DFT results

zinc-blende ZnS in F-43m, at 1.5 GPa by AM05 → harmonic mean of the directional hole effective masses 0.376 m_e [measured: ZnS (zincblende, F-43m) at ambient pressure: hole mass = 0.59 m_e (300 K)]
AlIn2PAs2 in I-4m2, no. 119 by r²SCAN → electron effective mass m* 0.08 m_e
MoW2 intermetallic in I4/mmm, no. 139 by DFT-LDA → bulk modulus B 321 GPa
TaSiC2 in P3m1, no. 156 by r²SCAN → mean atomic volume 12.3 Å³ per atom
β-NaN3, +3% uniaxial strain along [11-20] by PBEsol+D3(BJ) (remark: doubtful: the cells may differ in a second way, such as a distortion that only some of them made, so their differences needn't come from the stated change) → electron effective mass m* 1.06 m_e
B4AsN3 in P-43m, no. 215 by DFT-LDA → v_L (polycrystal) 11.77 km s⁻¹, aggregate shear-wave velocity V_S 7.480 km s⁻¹, elastic-constant Debye temperature T_D 1249 K
Cr in Im-3m, at 8 GPa by GGA-PBEsol → lattice parameter a 2.787 Å, density 7.975 g/cm^3, average nearest-neighbor distance ⟨d_NN⟩ 2.414 Å, shortest bond length from Cr to its first coordination sphere 2.414 Å, d_max from Cr to its first coordination shell 2.414 Å, volumetric strain -2.639 % [measured: Cr (Im-3m) at ambient pressure: a = 2.884 Å (synthetic), density = 7.19 g/cm³ (wrought metal)]
hafnium molybdenum titanium nitride Hf2MoTiN4 in I4/mmm, no. 139, on the lattice of Hf2ZrTiN4 by GGA-PBEsol → average nearest-neighbor distance ⟨d_NN⟩ 2.201 Å, mean bond length between the Mo site and its 6 nearest neighbours 2.247 Å
nickel silicide Ni2Si in I4/mmm, no. 139, on the lattice of Pt2Si by GGA-PBEsol → average nearest-neighbor distance ⟨d_NN⟩ 2.464 Å, mean bond length between the Ni site and its 10 nearest neighbours 2.691 Å
TaMo intermetallic in Cmmm, no. 65 by GGA-PBEsol → electron-phonon coupling constant λ 0.341, mean free path of electrons at room temperature 12.89 nm
YZn intermetallic in R-3m, no. 166 by PET-OMAD-S (machine-learned potential) → bulk modulus B 59 GPa [measured: YZn (Pm-3m): bulk modulus = 64.2 GPa (single crystal, from single-crystal elastic constants)]
rutile-type OsO2 by GGA-PBEsol → formation enthalpy -0.98 eV per atom [measured: formation enthalpy = -1.02 eV/atom (298 K)]
ordered Sc0.5In0.5N in P-4m2, no. 115 by PET-OMAD-S (machine-learned potential) → C44 55.08 GPa, isotropic Poisson ratio (VRH) 0.357, v_L (polycrystal) 6.077 km s⁻¹, aggregate shear-wave velocity V_S 2.866 km s⁻¹, elastic-constant Debye temperature T_D 390.7 K
Ga2AlP3 in P3m1 by GGA-PBEsol → Hill-averaged shear modulus G_H 50.53 GPa, isotropic Young's modulus in the Voigt–Reuss–Hill (VRH) scheme 126.7 GPa, C11 162.3 GPa, C12 52.18 GPa, C13 42.40 GPa
palladium gold tin antimonide PdAuSnSb in P3m1, no. 156 by GGA-PBEsol → electronic density of states near the Fermi level (within about 0.2 eV) 0.388 states/eV per atom, average electron speed at the Fermi level 8.746 10⁵ m/s, Hill-averaged shear modulus G_H 30.05 GPa, isotropic Young's modulus in the Voigt–Reuss–Hill (VRH) scheme 82.37 GPa, C11 137.6 GPa, C12 96.33 GPa
β-LiAl in Fd-3m, +2% biaxial strain in the (001) plane, other dimensions held by GGA-PBEsol → electronic density of states near the Fermi level (within about 0.2 eV) 0.184 states/eV per atom, average electron speed at the Fermi level 5.685 10⁵ m/s, direction-averaged Drude plasma frequency 3.066 eV, basal-plane Drude plasma energy ħω_p 3.200 eV, c-axis unscreened plasma energy 2.777 eV, ⟨ρλ⟩ (orientational average) 32.05 10⁻¹⁶ Ω m²
hafnium aluminum boride HfAl3B8 in P6/mmm, no. 191 by GGA-PBEsol → formation enthalpy -0.25 eV per atom
TiSiC2 in R3m, no. 160 by PET-MAD-S 1.6+D3(BJ) (machine-learned potential) → formation enthalpy -0.22 eV per atom
tetragonal CaC2, +3% uniaxial strain along [110], other dimensions held by r²SCAN → calculated minimum direct band gap 2.752 eV
ordered Mg2Si0.25Ge0.75 in Pm-3m, no. 221 by DFT-LDA → Hill-averaged shear modulus G_H 45.00 GPa, isotropic Young's modulus in the Voigt–Reuss–Hill (VRH) scheme 107.0 GPa, highest Γ-point phonon frequency of the simulation cell 330.9 cm^-1, energy relative to the composition-weighted average of Mg2Si and Mg2Ge in their Fm-3m forms -0.004 meV per atom, isotropic Poisson ratio (VRH) 0.189, v_L (polycrystal) 6.325 km s⁻¹
indium nitride InN, -0.5% uniaxial strain along [0001] by PBEsol on HSE06 bands + spin-orbit coupling → orientation-averaged mobility of holes at room temperature 50.06 cm²/Vs, hole mobility along the stress direction at room temperature 44.87 cm²/Vs, mean hole mobility transverse to the applied stress at room temperature 52.65 cm²/Vs [measured: unstrained InN (wurtzite, P63mc): hole mobility = 30 cm²/(V s) (300 K)]
Be in P63/mmc by CHGNet 0.3.0 (machine-learned potential) → mean atomic volume 8.1 Å³ per atom [measured: volume = 8.11 Å³/atom (diffraction)]
Ga2AlAs3 in I-4m2, +0.75% uniaxial strain along [100] by GGA-PBE → electron effective mass m* 0.06 m_e
magnesite (MgCO3) in R-3c by HSE06@PBE → calculated minimum direct band gap 7.669 eV